r2SCAN gives Hf2Ta3NbN6 (P-6m2, #187) a formation enthalpy of -1.4 eV per atom. GFN1-xTB (tight binding) gives AlB6N4P3 (R3m) (+1.5% biaxial strain in the (0001) plane) a strain energy of 5.836 meV atom⁻¹ and an average in-plane stress (tensile positive) of 6.590 GPa. PET-OMAD-S (machine-learned potential) predicts that Ti3NbC2N2 (P4mm, #99) has a lowest ω_opt(Γ) (< 0 if imaginary) of 162.7 cm⁻¹. LDA gives ZrGe (Fm-3m) an average DOS within approximately ±0.2 eV of the Fermi level of 0.246 states/eV per atom, an avg. Fermi velocity v_F of 4.799 10⁵ m/s, a Drude ħω_p (rms average over x, y and z) of 2.787 eV and a bulk resistivity × MFP, directional mean of 33.07 10⁻¹⁶ Ω m². SOGGA predicts that Mg2Sn2P3As (C2, #5) (biaxially strained by +0.75% in the (001) plane) has a V/N of 25 Å3/atom. r2SCAN predicts that Ag2AlInSeS3 (P1, #1) has a m_h* (harmonic average over directions) of 0.614 mₑ, a frequency of the highest optical mode at Γ in the computed cell of 425.9 cm⁻¹ and an energy of mixing ΔE_mix (reference states: Ag2In2SeS3 and Ag2Al2SeS3, both in space group C2) of 0.951 meV atom⁻¹. PET-OMat-S (machine-learned potential) predicts that CsNa2Bi (Fm-3m) has a Hill shear modulus of 6.02 GPa, a Hill-averaged Young's modulus of 15.89 GPa, a C11 of 27.93 GPa, a C12 of 8.22 GPa, a C44 of 4.27 GPa and a Poisson's ratio from the Hill-averaged bulk and shear moduli of 0.321. PBEsol gives 4H-germanium (P6_3/mmc, #194) (biaxially strained by +3.6% in the (11-20) plane) a V/N of 24 Å3/atom. Experiment gives unstrained Ge (Fd-3m) a volume of 22.64 Å³/atom (298 K, diffraction). rSCAN predicts that La2ZnGa (P4/mmm) has an average DOS within approximately ±0.2 eV of the Fermi level of 0.932 states/eV per atom and an avg. Fermi velocity v_F of 2.941 10⁵ m/s. PBEsol gives Cs5AuO2Se (P4/mmm, #123) a calculated band gap of 1.3 eV. BLYP gives V3Nb3Pt2 (R32, #155) (lattice fixed to that of Ta3Nb3Pt2) a magnetic moment of 0.2 Bohr magnetons per atom. PBEsol predicts that La2PtGe3 (Imm2, #44) has a formation enthalpy of -1.0 eV per atom. PET-OMat-S (machine-learned potential) gives Ru2NiAl3 (P-3m1, #164) (at 5 GPa) a V/N of 13 Å3/atom. SevenNet-0 (machine-learned potential) predicts that LiSrCuClF5 (P1) has a formation enthalpy of -2.4 eV per atom. PBEsol predicts that TiAu5 (Cmmm, #65) has a magnetic moment of 0.1 Bohr magnetons per atom. HSE12s predicts that HgMg4SSe4 (R3m, #160) (remark: without LO-TO splitting) has a top zone-centre optical mode of 372 cm⁻¹.